First-principles data

K2CdGeO4 [I-4] was studied in r²SCAN, where its compression modulus equals 53 GPa.
Within PBEsol, ordered Fe₂CoSn₀.₂₅Ge₀.₇₅ [P-43m] is found to have a compression modulus of 215 GPa.
Within PET-OMat-S (machine-learned potential), PdNiMgSrSi₂ [P2₁/m] is found to have a compression modulus of 76 GPa.
the Sc-Ag-Ni-Cd compound Sc₄AgNi₂Cd [R-3m] (cell parameters taken from Sc₄AgNi₂Zn) was studied in PET-OMat-S (machine-learned potential), where its compression modulus equals 104 GPa.
the chromium silicide CrSi₂ [Fddd] was studied in PBEsol, where its compression modulus equals 211 GPa. Experimentally, CrSi2 (P6222) has a bulk modulus of 172 GPa (single crystal).
Within PBEsol, the Li-Sc-Rh-Pt compound LiScRhPt [F-43m] (cell parameters taken from MgScRhPt) is found to have a compression modulus of 94 GPa.
Within EAM (force field), the Ta-W-Mo compound TaW₆Mo [P4/mmm] is found to have a compression modulus of 287 GPa.
the cesium indium chromium bromide Cs₂InCrBr₆ [Fm-3m] was studied in PBEsol (remark: not the ground state), where its compression modulus equals 21 GPa.
Within PET-OMat-S (machine-learned potential), the magnesium indium telluride Mg₃InTe₄ [Cmmm] is found to have a compression modulus of 44 GPa.
NiAs-type PdSb was studied in PET-MAD-S 1.6 (machine-learned potential), where its compression modulus equals 92 GPa.
Within rVV10, Ga2Sb2Se3Te3 [P2/m] is found to have a compression modulus of 36 GPa.
Zr5C4O [Immm] was studied in SevenNet-0 (machine-learned potential), where its compression modulus equals 230 GPa.
Within PBEsol, Gd₂Si₂O₇ [C2/m] is found to have a compression modulus of 137 GPa.
Ba₂KO₆Br [Fm-3m] was studied in MACE-MPA-0 (machine-learned potential), where its compression modulus equals 72 GPa.
Within CHGNet 0.3.0 (machine-learned potential), γ-Ni is found to have a compression modulus of 216 GPa. Experimentally, it has a bulk modulus of 188 GPa (fcc, 0 K).
C10H8BF2N2 [P-1] was studied in PET-MAD-S 1.6+D3(BJ) (machine-learned potential), where its compression modulus equals 10 GPa.
Ag2AlBSe4 [I-4] was studied in SevenNet-l3i5 (machine-learned potential), where its compression modulus equals 58 GPa.
the nickel fluoride NiF₃ [Pm-3m] was studied in PBEsol, where its compression modulus equals 115 GPa.
Within PBEsol, the Pt-Zn-Al-Ga compound Pt₆Zn₃Al₂Ga [Cmmm] is found to have a compression modulus of 201 GPa.
Within r²SCAN, Sn [P4₃2₁2] is found to have a compression modulus of 37 GPa. Experiment gives Sn (I41/amd) a bulk modulus of 52 GPa.
the titanium vanadium fluoride TiVF₆ [I4/mmm] was studied in PET-OMat-S (machine-learned potential), where its compression modulus equals 78 GPa.
Within HSE06, the Hf-Ag-Zn compound HfAgZn₂ [Fm-3m] (cell parameters taken from LaAgZn₂) is found to have a compression modulus of 25 GPa.
C14H20MnN2O10 [P-1] was studied in r2SCAN+D3(BJ), where its compression modulus equals 20 GPa.
TiCoNiCu [Pmmm] was studied in r²SCAN, where its compression modulus equals 202 GPa.